DFT results

At the PET-OMAD-S (machine-learned potential) level, Al$_2$InAs$_3$ in Imm2, orthorhombic shows a Voigt–Reuss–Hill shear modulus of 30.71 GPa and a VRH Young's modulus of 79.10 GPa.

At the PET-OMat-S (machine-learned potential) level, ordered Ga$_{0.75}$In$_{0.25}$Sb in R3m, rhombohedral shows a Voigt–Reuss–Hill shear modulus of 23.52 GPa, a VRH Young's modulus of 58.88 GPa, a stiffness matrix element C11 of 73.39 GPa, a stiffness matrix element C12 of 23.51 GPa, a stiffness matrix element C13 of 19.56 GPa and a stiffness matrix element C33 of 84.38 GPa.

According to SevenNet-l3i5 (machine-learned potential), YScN$_2$ in P4/mmm, tetragonal has a Voigt–Reuss–Hill shear modulus of 116.6 GPa, a VRH Young's modulus of 286.4 GPa, a stiffness matrix element C11 of 331.8 GPa, a stiffness matrix element C12 of 90.12 GPa, a stiffness matrix element C13 of 101.3 GPa and a stiffness matrix element C33 of 331.6 GPa.

At the MACE-MPA-0 (machine-learned potential) level, LiNiSn2 in P-3m1 shows a Voigt–Reuss–Hill shear modulus of 20.88 GPa, a VRH Young's modulus of 52.82 GPa, a stiffness matrix element C11 of 75.11 GPa, a stiffness matrix element C12 of 33.62 GPa, a stiffness matrix element C13 of 22.20 GPa and a stiffness matrix element C33 of 45.57 GPa.

At the MACE-MPA-0 (machine-learned potential) level, Rh$_2$Sr$_3$O$_7$ in I4/mmm, tetragonal shows a Voigt–Reuss–Hill shear modulus of 51.69 GPa, a VRH Young's modulus of 136.1 GPa, a stiffness matrix element C11 of 196.3 GPa, a stiffness matrix element C12 of 80.92 GPa, a stiffness matrix element C13 of 85.64 GPa and a stiffness matrix element C33 of 219.1 GPa.

According to PBEsol, zincblende GaN in F$\bar{4}$3m, cubic has a Voigt–Reuss–Hill shear modulus of 106.9 GPa, a VRH Young's modulus of 269.7 GPa, a stiffness matrix element C11 of 271.2 GPa, a stiffness matrix element C12 of 147.0 GPa and a stiffness matrix element C44 of 153.8 GPa. When it is measured, the C11 is 285 GPa (4.7 K, picosecond acoustics). When GaN (F-43m) is measured, the Young's modulus is 293 GPa (film, Berkovich nanoindentation), the C12 is 149 GPa (film, 515 nm, 295 K, surface Brillouin scattering) and the C44 is 157.7 GPa (film, 515 nm, 295 K, surface Brillouin scattering). When GaN (P63mc) is measured, the shear modulus is 120 GPa (isotropic average).

At the MACE-MPA-0 (machine-learned potential) level, TiZrPb$_2$O$_6$ in Pmm2, orthorhombic (remark: doubtful: it relaxed to a cell whose proportions differ from the given one's by over 8%) shows a Voigt–Reuss–Hill shear modulus of 24.03 GPa, a VRH Young's modulus of 64.02 GPa, an isotropic Poisson ratio (VRH) of 0.332, a polycrystalline longitudinal sound velocity of 3.614 km/s, a polycrystalline transverse sound velocity of 1.811 km/s and an elastic Debye temperature θ$_D$ of 246.8 K. As measured, PbZr0.5Ti0.5O3 (alloy) has a shear modulus of 30 GPa (ceramic, sample possibly porous).

According to PBE, ZnLi$_2$OSe in P4/mmm, tetragonal has a Voigt–Reuss–Hill shear modulus of 45.33 GPa, a VRH Young's modulus of 113.0 GPa, a stiffness matrix element C11 of 120.1 GPa, a stiffness matrix element C12 of 35.86 GPa and a stiffness matrix element C13 of 54.69 GPa.

According to PET-OMAD-S (machine-learned potential), InB$_4$AlSb$_6$ in Cm, monoclinic has a Voigt–Reuss–Hill shear modulus of 38.37 GPa, a VRH Young's modulus of 97.92 GPa, an isotropic Poisson ratio (VRH) of 0.276, a hardness (Vickers, empirical estimate) of 5.794 GPa, a polycrystalline longitudinal sound velocity of 4.630 km/s and a polycrystalline transverse sound velocity of 2.575 km/s.

At the PBEsol level, In$_3$PAsSb in P3m1, trigonal (remark: doubtful) shows a Voigt–Reuss–Hill shear modulus of 21.43 GPa, a VRH Young's modulus of 56.60 GPa, a stiffness matrix element C11 of 82.35 GPa, a stiffness matrix element C12 of 43.03 GPa, a stiffness matrix element C13 of 30.64 GPa and a stiffness matrix element C33 of 100.4 GPa.

At the PBE+D3 level, ordered Ca$_2$Sb$_{0.5}$As$_{0.5}$ in I4mm, tetragonal shows a Voigt–Reuss–Hill shear modulus of 29.39 GPa, a VRH Young's modulus of 69.79 GPa, a stiffness matrix element C11 of 69.09 GPa, a stiffness matrix element C12 of 16.03 GPa, a stiffness matrix element C13 of 16.84 GPa and a stiffness matrix element C33 of 102.3 GPa.

According to MACE-MPA-0 (machine-learned potential), NiPdPt$_2$Si$_4$ in Pm, monoclinic has a Voigt–Reuss–Hill shear modulus of 67.25 GPa, a VRH Young's modulus of 177.4 GPa, an isotropic Poisson ratio (VRH) of 0.319, a polycrystalline longitudinal sound velocity of 5.126 km/s, a polycrystalline transverse sound velocity of 2.643 km/s and an elastic Debye temperature θ$_D$ of 362.2 K.

At the SevenNet-0 (machine-learned potential) level, ordered Mg$_{0.75}$Cd$_{0.25}$O in P2/m, monoclinic (on the lattice of Mg3ZnO4) shows a Voigt–Reuss–Hill shear modulus of 83.07 GPa, a VRH Young's modulus of 219.0 GPa, an isotropic Poisson ratio (VRH) of 0.318, a polycrystalline longitudinal sound velocity of 7.674 km/s, a polycrystalline transverse sound velocity of 3.961 km/s and an elastic Debye temperature θ$_D$ of 617.5 K.

At the PBEsol level, LuBiGa2O6 in P4/mmm shows a Voigt–Reuss–Hill shear modulus of 99.43 GPa, a VRH Young's modulus of 255.3 GPa, a stiffness matrix element C11 of 335.9 GPa, a stiffness matrix element C12 of 130.9 GPa and a stiffness matrix element C13 of 125.5 GPa.

According to LDA, NbP in I4$_1$md, tetragonal has a Voigt–Reuss–Hill shear modulus of 114.3 GPa, a VRH Young's modulus of 290.3 GPa, a stiffness matrix element C11 of 356.1 GPa, a stiffness matrix element C12 of 174.5 GPa, a stiffness matrix element C13 of 141.5 GPa and a stiffness matrix element C33 of 283.3 GPa. When it is measured, the C11 is 350 GPa (tetragonal non-centrosymmetric, single crystal, 77 K, ultrasound pulse-echo) and the C33 is 270 GPa (tetragonal non-centrosymmetric, single crystal, 77 K, ultrasound pulse-echo).

At the PET-OMAD-S (machine-learned potential) level, AlInSc$_2$N$_4$ in P4/mmm, tetragonal shows a Voigt–Reuss–Hill shear modulus of 129.9 GPa, a VRH Young's modulus of 318.5 GPa, a stiffness matrix element C11 of 409.0 GPa, a stiffness matrix element C12 of 81.68 GPa, a stiffness matrix element C13 of 116.6 GPa and a stiffness matrix element C33 of 304.7 GPa.